{"formula": "Mg5Ag9", "sg": "P4/mmm", "xc": "DFT-r2SCAN", "K_0 [GPa]": 79}
{"formula": "YRu2Zn20", "sg": "Fd-3m", "xc": "DFT-r2SCAN", "K_0 [GPa]": 106}
{"formula": "NaNi34Zn23GaGe5", "sg": "Cmmm", "xc": "DFT-r2SCAN", "K_0 [GPa]": 167}
{"formula": "Al2SiO5", "sg": "C2/c", "xc": "DFT-r2SCAN", "K_0 [GPa]": 262, "measured": "Al2SiO5 (Pnma): bulk modulus = 164 GPa (single crystal, single-crystal X-ray diffraction to 8.5 GPa)"}
{"formula": "InGeF7", "sg": "P-1", "xc": "DFT-r2SCAN", "K_0 [GPa]": 54}
{"formula": "YAlGeTe", "sg": "P-3m1", "xc": "DFT-r2SCAN", "K_0 [GPa]": 29}
{"formula": "α-BiB3O6", "sg": "C2", "xc": "DFT-r2SCAN", "K_0 [GPa]": 52, "measured": "bulk modulus = 38 GPa (high-pressure powder XRD)"}
{"formula": "Li8TaO6", "sg": "P-1", "xc": "DFT-r2SCAN", "K_0 [GPa]": 106}
{"formula": "Ga4Hf3O12", "sg": "C2/m", "xc": "DFT-r2SCAN", "K_0 [GPa]": 179}
{"formula": "Ta2HS", "sg": "P4/nmm", "xc": "r2SCAN+rVV10", "K_0 [GPa]": 146}
{"formula": "Sc3ZrP4", "sg": "Pm-3m", "xc": "DFT-r2SCAN", "K_0 [GPa]": 114}
{"formula": "CoSiN2", "sg": "Pna2_1", "xc": "r2SCAN+rVV10", "K_0 [GPa]": 217}
{"formula": "Li4CuB4", "sg": "P-3m1", "xc": "r2SCAN+rVV10", "K_0 [GPa]": 48}
{"formula": "Mg22SnTe24", "sg": "Amm2", "xc": "DFT-r2SCAN", "K_0 [GPa]": 34}
{"formula": "Lu6Hf3N10", "sg": "C2/m", "xc": "DFT-r2SCAN", "K_0 [GPa]": 191}
{"formula": "Er8Os5Cu3", "sg": "Pm-3m", "xc": "DFT-r2SCAN", "K_0 [GPa]": 122}
{"formula": "Th2Ta2C3", "sg": "C2/m", "xc": "DFT-PBEsol", "K_0 [GPa]": 178}
{"formula": "NiIn3", "sg": "Cm", "xc": "DFT-r2SCAN", "K_0 [GPa]": 72}
{"formula": "Ag8PbMg25In6Te40", "sg": "P-4", "xc": "r2SCAN+rVV10", "K_0 [GPa]": 40}
{"formula": "ScPt5Ge", "sg": "P4/mmm", "xc": "DFT-r2SCAN", "K_0 [GPa]": 210}
{"formula": "La23GdCu7AuO48", "sg": "Cm", "xc": "r2SCAN+U", "K_0 [GPa]": 127}
{"formula": "NaSiBO4", "sg": "I-4", "xc": "DFT-r2SCAN", "K_0 [GPa]": 103}
{"formula": "NaMg3Ti7SiO16", "sg": "P1", "xc": "r2SCAN+U", "K_0 [GPa]": 157}
{"formula": "1T-CrTe2", "xc": "r2SCAN+D4", "K_0 [GPa]": 37}
{"formula": "Ba8MnFe3S16", "sg": "Pm", "xc": "r2SCAN+rVV10", "K_0 [GPa]": 43}
{"formula": "SrYGaGeO6", "sg": "Pc", "xc": "r2SCAN+rVV10", "K_0 [GPa]": 195}
{"formula": "Sr4PdO5", "sg": "I4/m", "xc": "r2SCAN+rVV10", "K_0 [GPa]": 106}
{"formula": "LiCuCdSiSe2S2", "sg": "Pc", "xc": "r2SCAN+rVV10", "K_0 [GPa]": 58}
{"formula": "Ni3Sb", "sg": "Pm-3m", "xc": "DFT-r2SCAN", "K_0 [GPa]": 187}
{"formula": "Bi4Te5S", "sg": "Cm", "xc": "r2SCAN+rVV10", "K_0 [GPa]": 29}
{"formula": "SrRh6As4", "sg": "P-6m2", "xc": "DFT-r2SCAN", "K_0 [GPa]": 179}
{"formula": "MnGa3Nb11WO36", "sg": "P1", "xc": "DFT-r2SCAN", "K_0 [GPa]": 85}